| compound | symmetry | case | method | remark | result | observed |
|---|---|---|---|---|---|---|
| GdAuGe | #194 | - | PET-OMat-S (machine-learned potential) | - | modulus of rigidity (Hill average) 43.83 GPa; E_VRH 110.9 GPa; elastic stiffness coefficient c11 173.6 GPa; elastic stiffness coefficient c12 79.12 GPa; elastic stiffness coefficient c13 41.46 GPa; elastic stiffness coefficient c33 91.02 GPa | - |
| Sc₃P₂Bi | #194 | - | PET-OMat-S (machine-learned potential) | - | modulus of rigidity (Hill average) 43.09 GPa; E_VRH 109.2 GPa; elastic stiffness coefficient c11 123.6 GPa; elastic stiffness coefficient c12 62.15 GPa; elastic stiffness coefficient c13 46.06 GPa; elastic stiffness coefficient c33 146.5 GPa | - |
| HfCr₄Al₃ | #123 | - | r2SCAN | - | electronic density of states near the Fermi level (within about 0.2 eV) 0.410 states/eV per atom; spin polarization near EF -64.72 %; modulus of rigidity (Hill average) 94.76 GPa; E_VRH 227.1 GPa; elastic stiffness coefficient c11 211.7 GPa; elastic stiffness coefficient c12 73.86 GPa | - |
| carbon bisulfide | #62 | - | MACE-MPA-0+D3(BJ) (machine-learned potential) | doubtful: it relaxed to a cell whose proportions differ from the given one's by over 8% | cell volume per atom 25 A^3/atom | - |
| Pt₃Te₂ | #155 | - | PBEsol | - | elastic stiffness coefficient c33 189.6 GPa; elastic stiffness coefficient c44 31.92 GPa; Poisson's ratio (Voigt–Reuss–Hill average) 0.358; longitudinal sound speed in the polycrystalline material 3.611 km/s; transverse wave speed cT in a polycrystalline solid 1.699 km/s; θD from the mean sound velocity 207.1 K | - |
| PbVO₃ | #123 | - | PET-OMAD-S (machine-learned potential) | - | cell volume per atom 11 A^3/atom | PbVO3 (P4mm): volume 13.45 Å³/atom (90 K, diffraction) |
| CuAl2-type iron digermanide | - | - | PBEsol | doubtful: the average over energy may be far from the value at the Fermi level itself, and can even change the other way | electronic density of states near the Fermi level (within about 0.2 eV) 0.489 states/eV per atom | - |
| Ti₃Rh₂Cu | #164 | - | RPA@r2SCAN | - | formation energy -0.5 eV per atom | - |
| PbMn₂F₆ | #162 | - | SCAN | - | largest local spin magnetic moment μ_spin 4.613 Bohr magnetons | - |
| Sc₄Se₃Te₃ | #166 | - | rev-vdW-DF2 | - | cell volume per atom 27 A^3/atom | - |
| Pt₂Au₃ | #166 | P = 2 GPa | PET-MAD-S 1.6 (machine-learned potential) | - | cell volume per atom 16 A^3/atom | - |
| BaAu5 | P6/mmm | - | mBEEF | doubtful: it includes the strain energy of another functional's geometry | formation energy -0.4 eV per atom | - |